## Ga3As2Bi (P1), Al substituting for Ga (site 5 of 6), 1 in 12
PET-MAD-S 1.6 (machine-learned potential) results
substitution energy E_sub: -0.11 eV

## ordered Cd0.25Hg0.75Te (P-43m)
PET-MAD-S 1.6 (machine-learned potential) results
volume per atom: 35.5 Å³ per atom

## CdHgS2 (P3m1), As substituting for S (next to 1 Cd and 3 Hg), 1 in 18
DFT (LDA) results
remark: doubtful: it includes the strain energy of another functional's geometry
substitution energy E_sub: 1.74 eV

## NaSb (P2_1/c)
DFT (PBEsol) results
unit-cell edge length a: 6.697 Å
cell parameter along the b axis: 6.328 Å
cell parameter along the c axis: 12.34 Å
mass density: 4.139 g/cm3
mean nearest-neighbour (NN) spacing: 3.035 Å
β angle of the conventional unit cell: 117.3 °
experimental value: a = 6.8, b = 6.34, c = 12.48 Å (experimental cell quoted from Crystal Structures 1, on the paper's own axes), density 4.03 g/cm³ (X-ray)

## ordered Zr0.25Ti0.75Si2 (Amm2), neutral Ti antisite on the Si site (next to 4 Si, 2 Ti and 2 Zr), supercell size: 36 atoms
AM05 results
density of states N(E) averaged over approximately E_F ± 0.4 eV: 0.393 states/eV per atom

## ordered WS1.5Te0.5 (P3m1), neutral Te vacancy, 24-atom cell, μ_i = μ_i(pure element)
optB88-vdW results
remark: doubtful: it includes the strain energy of another functional's geometry
E_f: 0.54 eV

## ordered Hf1.5Zr0.5NbN3 (P3m1), O-for-N substitution (site 2 of 6), 1 of 18 replaced
DFT (PBEsol) results
remark: doubtful: it includes the strain energy of another functional's geometry
substitution energy E_sub: -1.03 eV

## 1T-hafnium(IV) selenide (P-3m1), 2D sheet, number of layers: 2
PBE+D3(BJ) results
cleaving energy: 0.45 J m-2

## HfTiO4 (P21212), Ga substituting for Ti, 1 in 4
LDA+U results
net spin magnetisation per cell: 0.973 μ_B
highest spin magnetic moment among all atomic sites: 0.170 μ_B

## ordered InSb0.75As0.25 (P-43m), neutral As antisite on the Sb site, 32-atom cell, μ_i = μ_i(pure element)
SevenNet-0 (machine-learned potential) results
E_f: -0.19 eV

## In2BP2As (I-4m2), neutral In antisite on the As site, supercell size: 30 atoms
DFT (r2SCAN) results
remark: doubtful
density of states N(E) averaged over approximately E_F ± 0.4 eV: 0.230 states/eV per atom

## GaBP2 (R3m), Cd-for-Ga substitution, 14.3% Cd-doped
DFT (PBEsol) results
unit-cell edge length a: 3.491 Å
cell parameter along the c axis: 17.89 Å
average distance from the dopant site to its 4 nearest neighbors: 2.397 Å
change in cell volume per atom: 0.760 %